{"formula": "L21 NbCo2Sn", "observed": "volume = 14.56 Å³/atom (diffraction)", "xc": "MACE-MPA-0 (machine-learned potential)", "average volume per atom [A^3/atom]": 14.5}
{"formula": "SrSnWO6", "sg": "P312, #149", "xc": "PBE0-1/3", "average volume per atom [A^3/atom]": 14.4}
{"formula": "Fe7Ga", "sg": "Fm-3m, #225", "xc": "PET-OMat-S (machine-learned potential)", "average volume per atom [A^3/atom]": 12.0}
{"formula": "CoPt3", "sg": "C2/m, #12", "case": "+3.6% biaxial strain in the (001) plane", "observed": "unstrained CoPt3 (Pm-3m): volume = 14.06 Å³/atom (diffraction)", "xc": "GGA-PBEsol", "average volume per atom [A^3/atom]": 14.6}
{"formula": "Bi2OSe2", "sg": "Cmc21, #36", "xc": "GGA-PBEsol", "average volume per atom [A^3/atom]": 23.9}
{"formula": "Rb2InAlS4", "sg": "P2/m, #10", "xc": "SevenNet-l3i5 (machine-learned potential)", "average volume per atom [A^3/atom]": 24.1}
{"formula": "SrCuSeF", "sg": "P4/nmm, #129", "case": "-1% uniaxial strain along [110]", "observed": "unstrained SrCuSeF (P4/nmm): volume = 18.25 Å³/atom (diffraction)", "xc": "r²SCAN", "average volume per atom [A^3/atom]": 18.1}
{"formula": "Ti2Pt2Ag2InAl", "sg": "P-4m2, #115", "xc": "r²SCAN", "average volume per atom [A^3/atom]": 16.4}
{"formula": "SrCu4As2", "sg": "R-3m, #166", "observed": "volume = 17.08 Å³/atom (diffraction)", "xc": "r²SCAN", "average volume per atom [A^3/atom]": 16.8}
{"formula": "Ba2CaSbBr2Cl", "sg": "P4/mmm", "xc": "HSE06", "average volume per atom [A^3/atom]": 40.4}
{"formula": "SrAgIn2Sn", "sg": "I4mm", "xc": "GGA-PBEsol", "average volume per atom [A^3/atom]": 26.3}
{"formula": "BeCu2GeTeSe3", "sg": "P1, #1", "xc": "r2SCAN+D3(BJ)", "average volume per atom [A^3/atom]": 21.2}
{"formula": "SnPbS4", "sg": "I422", "xc": "PET-OMAD-S (machine-learned potential)", "average volume per atom [A^3/atom]": 22.4}
{"formula": "AgPdH3", "sg": "P63/mmc, #194", "xc": "LDA", "average volume per atom [A^3/atom]": 9.1}
{"formula": "rock-salt SnAs", "sg": "Fm-3m", "xc": "GGA-PBEsol", "average volume per atom [A^3/atom]": 23.3}
{"formula": "ScGeSe3", "sg": "R-3, #148", "xc": "r2SCAN+D3(BJ)", "average volume per atom [A^3/atom]": 24.8}
{"formula": "TiNH", "sg": "F-43m, #216", "xc": "MN15", "average volume per atom [A^3/atom]": 8.2}
{"formula": "SnSi3", "sg": "Imm2, #44", "case": "-0.8% uniaxial strain along [001]", "xc": "CHGNet 0.3.0 (machine-learned potential)", "average volume per atom [A^3/atom]": 23.8}
{"formula": "LaMn2Si2", "sg": "I4/mmm, #139", "observed": "volume = 17.96 Å³/atom (diffraction)", "xc": "CHGNet 0.3.0 (machine-learned potential)", "average volume per atom [A^3/atom]": 17.0}
{"formula": "Si", "sg": "Ia-3", "case": "at 8 GPa", "observed": "Si (Ia-3) at ambient pressure: volume = 18.26 Å³/atom (diffraction)", "xc": "PET-OMAD-S (machine-learned potential)", "average volume per atom [A^3/atom]": 16.6}
{"formula": "CdZrIrNi", "sg": "F-43m, #216", "xc": "optB86b-vdW", "average volume per atom [A^3/atom]": 16.4}
{"formula": "SnGeSi4", "sg": "P3m1", "xc": "HSE06", "average volume per atom [A^3/atom]": 22.8}
{"formula": "Mg2Cd2Sn2Se5S", "sg": "Cm, #8", "xc": "r2SCAN+D3(BJ)-ATM", "average volume per atom [A^3/atom]": 22.9}
{"formula": "Li2Ag2SeTe", "sg": "P-6m2, #187", "xc": "PET-OMAD-S (machine-learned potential)", "average volume per atom [A^3/atom]": 20.2}
{"formula": "lutetium nickel borocarbide", "sg": "I4/mmm, #139", "xc": "SCAN+rVV10", "average volume per atom [A^3/atom]": 10.3}
{"formula": "Mn5Al2", "sg": "C2/m", "case": "at 6 GPa", "xc": "CHGNet 0.3.0 (machine-learned potential)", "average volume per atom [A^3/atom]": 11.4}
{"formula": "Ba2PbS3", "sg": "P-3m1, #164", "xc": "SCAN+rVV10", "average volume per atom [A^3/atom]": 30.4}
{"formula": "Se5S3", "sg": "P1", "xc": "PBEsol+D3(BJ)", "remark": "doubtful: it relaxed to a cell whose proportions differ from the given one's by over 8%", "average volume per atom [A^3/atom]": 23.7}
{"formula": "L10 VIr", "observed": "volume = 14.00 Å³/atom (diffraction)", "xc": "GGA-PBEsol", "average volume per atom [A^3/atom]": 13.4}
{"formula": "Zr3CuZn2", "sg": "P4/mmm, #123", "xc": "MACE-MPA-0 (machine-learned potential)", "average volume per atom [A^3/atom]": 18.2}
{"formula": "V5Ru", "sg": "Cmmm, #65", "xc": "HSE06", "average volume per atom [A^3/atom]": 12.9}
{"formula": "Ir5Pt3", "sg": "P4/mmm, #123", "xc": "r2SCAN+SOC", "average volume per atom [A^3/atom]": 14.6}